Simulation summary

We ran DFT (PBEsol) on rock salt indium nitride (remark: without LO-TO splitting) and found that its highest phonon wavenumber at q = 0 (without LO–TO splitting) is 274 cm^-1. Experimentally, InN (F-43m) has a highest zone-centre phonon of 457 cm⁻¹ (film, Raman scattering).
We ran DFT (PBEsol) on InScO3 (R3c) (at 6 GPa) and found that its dilatation ΔV/V is -3.201 %.
When rock salt niobium monocarbide (Fm-3m) is calculated with DFT (PBEsol), the elastic constant C44 is 177.2 GPa, the ν_VRH is 0.225, the longitudinal sound velocity vl (polycrystalline) is 8.839 km s⁻¹, the polycrystalline transverse sound velocity is 5.265 km s⁻¹ and the θD^el is 776.1 K. In the lab, NbC (Fm-3m) shows a C44 of 150 GPa (rock salt, single crystal), a Poisson's ratio of 0.22 (298 K) and a Debye temperature of 761 K (calorimetric, per gram-atom of alloy, low-temperature heat capacity).
When Hf2Si3C5 (P3m1) (+3% biaxial strain in the (11-20) plane) is calculated with PET-OMAD-S+D3(BJ) (machine-learned potential), the elastic strain energy is 27.02 meV per atom and the mean in-plane normal stress in the tension-positive convention is 11.36 GPa.
When HgZn3S3Se (Pm) is calculated with PET-OMat-S+D3(BJ) (machine-learned potential), the volume is 21.7 Å³ per atom.
We ran r2SCAN meta-GGA on Ni5PtSi3 (Amm2) (remark: doubtful: it relaxed to a cell whose proportions differ from the given one's by over 8%) and found that its volume is 11.8 Å³ per atom.
When Al5InP6 (P3m1) (on the lattice of InAl5As6) is calculated with DFT (PBEsol), the calculated band-gap energy is 1.30 eV.
When ordered Ge0.25Si0.75 (Cmcm) is calculated with PET-OMat-S (machine-learned potential), the GH is 56.94 GPa, the E_VRH is 137.9 GPa, the ν_VRH is 0.211, the empirically estimated Vickers hardness is 8.598 GPa, the longitudinal sound velocity vl (polycrystalline) is 7.103 km s⁻¹ and the polycrystalline transverse sound velocity is 4.298 km s⁻¹.
When zirconium dioxide (ZrO2) (Pca2_1) (-0.5% biaxial strain in the (001) plane) is calculated with HSE06@PBE, the calculated band-gap energy is 5.92 eV. Measurements on ZrO2 (phase not stated) find a band gap of 5.8 eV (gate oxide).
We ran DFT-LDA on Ta6CN2 (P312) (+2.4% uniaxial strain along [0001]) and found that its volume is 13.2 Å³ per atom.
We ran DFT-LDA on Ga2Pb2Te5 (P-3m1) (-3% biaxial strain in the (11-20) plane, other dimensions held) and found that its DOS near EF (about ±0.2 eV) is 0.391 states/eV per atom.
When ordered NiSi0.25Ge0.75 (Pm) (+2.4% biaxial strain in the (010) plane) is calculated with DFT (PBE), the cell parameter a is 5.483 Å, the unit-cell parameter b is 3.314 Å, the c-axis lattice parameter is 5.939 Å, the density is 7.396 g/cc, the average nearest-neighbour interatomic distance is 2.350 Å and the minimum first-shell coordination distance d_min of Si is 2.291 Å.
When MoTiSi2 (Pmm2) is calculated with DFT (PBE), the DOS near EF (about ±0.2 eV) is 0.469 states/eV per atom and the mean carrier speed at the Fermi energy is 5.135 10⁵ m/s.
When SiPbN2F2 (Cmmm) (at 5 GPa) is calculated with DFT (PBEsol), the volume is 11.3 Å³ per atom.
We ran SCAN on PbHg2P2 (P-4m2) (remark: doubtful: it includes the strain energy of another functional's geometry) and found that its formation energy per atom is 0.35 eV/atom.
We ran AM05 on ordered WGe0.5Si1.5 (Cm) (-1.2% biaxial strain in the (001) plane) and found that its DOS near EF (about ±0.2 eV) is 0.113 states/eV per atom.